Simulation summary

formula  symmetry  system  measured  method  remark  result
Bi2Sr  Cmcm  -  -  GGA-PBEsol  -  formation energy from the elements -0.64 eV atom⁻¹
Mo3W4  C2/m  -0.75% strain applied along the [001] axis  -  GGA-PBEsol  -  calculated E_gap 0.00 eV
Sn2Pb2Au  Aea2  -  -  r²SCAN  doubtful: it includes the strain energy of another functional's geometry  formation energy from the elements -0.02 eV atom⁻¹
Zn3MgO4  Amm2  -1.6% strain applied along the [010] axis  -  GGA-PBEsol  -  volume per atom 11.8 Å^3/atom
Ga2InScO6  P3m1  +0.5% biaxial strain parallel to (0001)  -  GGA-PBEsol  doubtful  directional harmonic mean hole mass ⟨1/mh*⟩⁻¹ 0.683 m_e
Zn12Mn5Lu2  R-3m  -  -  GGA-PBE  -  maximum site-projected spin moment 2.950 μB
Y2GeSiO7  Cm  -  -  WC  doubtful: it includes the strain energy of another functional's geometry  formation energy from the elements -2.98 eV atom⁻¹
Mg3HgS2Se2  P3m1  -2% biaxial strain parallel to (11-20)  -  GW (G₀W₀@PBE)  -  calculated direct band gap 1.885 eV
2H-ZnS  -  -  ZnS (F-43m): highest zone-centre phonon 276.9 cm⁻¹ (inelastic neutron scattering at room temperature)  GGA-PBE  without LO-TO splitting  top zone-centre optical mode 321 1/cm
Ga2Mn3Lu3Si  P-6  FM  -  GGA-PBEsol  -  DOS within ~0.4 eV of EF 0.893 states/eV per atom; degree of spin polarisation around EF -37.71 %; maximum site-projected spin moment 2.538 μB
MoWO6  Fm-3m  -  -  r²SCAN  -  calculated direct band gap 0.402 eV
HfTi3Si4  Pm  +1% biaxial strain in the (001) plane, other dimensions held  -  GGA-PBEsol  -  mean NN distance 2.511 Å; distance from titanium to the closest atom in its first coordination shell 2.561 Å; distance from Ti to its farthest first-shell neighbor 2.823 Å
Zn3CdO4  P3m1  +4.5% [0001] uniaxial strain, lateral dimensions fixed  -  GGA-PBEsol  without LO-TO splitting  top zone-centre optical mode 522 1/cm
Pt4GeSi  P-6m2  in the Co4GeSi lattice  -  GGA-PBEsol  -  calculated E_gap 0.00 eV
AlTiBi2O6  R3  -  -  MACE-MPA-0 (machine-learned potential)  -  polycrystalline shear modulus in the Voigt-Reuss-Hill approximation 42.58 GPa; isotropic Young's modulus in the Voigt–Reuss–Hill (VRH) scheme 113.6 GPa; elastic tensor component C11 210.3 GPa; elastic tensor component C12 121.5 GPa; elastic tensor component C13 63.29 GPa; elastic tensor component C33 148.1 GPa
TiHfO4  P-4m2  P = 9 GPa  -  HSE  -  calculated direct band gap 4.002 eV